We ran GFN1-xTB (tight binding) on TaSi5Ge6 in C222, no. 21 (remark: without LO-TO splitting) and found that its highest-frequency Γ mode without LO–TO splitting is 331 cm-1.
We ran DD-RSH-CAM on ordered Cd2Ge0.5Si0.5O4 in P2/m, no. 10 (at the lattice parameters of Cd4SnSiO8) and found that its calculated band gap is 2.7 eV.
When Ni2Ag2Cu3Al3 in Cm, no. 8 (P = 12 GPa) is calculated with DFT-PBEsol, the calculated band gap is 0.0 eV.
When C20H16Br2 in P-1, no. 2 (+0.75% (001) biaxial strain) is calculated with r2SCAN+rVV10 (remark: doubtful), the electron effective mass is 1.58 mₑ.
When W2MoGe2Si4 in Fmm2, no. 42 is calculated with PET-OMat-S (machine-learned potential), the volume per atom is 14 Å3/atom.
We ran DFT-PBEsol on CoPd5 in P-6m2, no. 187 and found that its a is 2.713 Å, its c-axis length is 13.20 Å, its calculated density is 11.66 g/cm3, its average nearest-neighbor distance ⟨d_NN⟩ is 2.634 Å, its smallest first-neighbour distance of cobalt is 2.554 Å and its d_max from Co to its first coordination shell is 2.713 Å.
We ran DFT-PBEsol on KVCl6 in F-43m, no. 216 ([111] axis strained uniaxially by -1%) and found that its volume per atom is 27 Å3/atom.
We ran r2SCAN+D4 on C20H14N2O8 in P-1, no. 2 (P = 2 GPa) and found that its volume per atom is 9 Å3/atom. In experiments on C20H14N2O8 (P-1) at ambient pressure, the volume is 9.84 Å³/atom (296 K, diffraction).
When ordered Hf0.75Zr0.25O2 in R-3m, no. 166 (P = 5 GPa) is calculated with DFT (r2SCAN), the directionally averaged hole effective mass (harmonic mean) is 0.710 mₑ.
When Mn2IrCo2PdAl2 in Pmmm, no. 47 is calculated with DFT-PBEsol, the volume per atom is 13 Å3/atom.
We ran DFT (r2SCAN) on ZrTaNbSb in I4/mmm, no. 139 and found that its DOS near E_F (about ±0.2 eV) is 0.637 states/eV per atom.
When Hf2Rh2Zn in Immm is calculated with DFT-PBEsol, the DOS near E_F (about ±0.2 eV) is 0.736 states/eV per atom.